KBeH3 (space group #139) / r2SCAN / volume per atom 12.9 Å^3/atom; vs experiment: KBeH3 (P21/c): volume 16.82 Å³/atom (diffraction)
NaAgPb2 (space group #63) / r2SCAN / volume per atom 27.2 Å^3/atom
BiMnTe2I (space group #12) / r²SCAN+rVV10 / volume per atom 31.9 Å^3/atom
Ca3TeO6 (space group R3) / r2SCAN / volume per atom 13.4 Å^3/atom
RbGe2Br3Cl2 (space group #40) / r²SCAN+rVV10 / volume per atom 30.8 Å^3/atom
La3Au3Sb4 (space group #220) / r2SCAN / volume per atom 26.6 Å^3/atom
RbBiSe2 (space group #166) / r2SCAN / volume per atom 32.3 Å^3/atom
LiFe3O6 (space group R3) / r²SCAN+U / volume per atom 9.7 Å^3/atom
Rb2MnF6 (space group P63mc) / r²SCAN+U / volume per atom 16.1 Å^3/atom; vs experiment: volume 15.67 Å³/atom (diffraction)
BiTeI (bismuth telluroiodide) (space group #12) / r²SCAN+rVV10 / volume per atom 37.3 Å^3/atom
MoBe (space group Pm-3m) / r2SCAN / volume per atom 11.9 Å^3/atom
Li2PbO3 (lithium metaplumbate) (space group #15) / r2SCAN / volume per atom 10.9 Å^3/atom
Ni6Si2As (space group #189) / PBE / volume per atom 11.5 Å^3/atom
NaPdTl (space group Pmmm), no spin / r2SCAN / volume per atom 24.4 Å^3/atom
RbNaZn2Sb2 (space group #164) / r2SCAN / volume per atom 29.6 Å^3/atom
rhombohedral perovskite lanthanum cobaltite / PBE / volume per atom 11.3 Å^3/atom; vs experiment: LaCoO3 (Pm-3m): volume 11.15 Å³/atom (diffraction)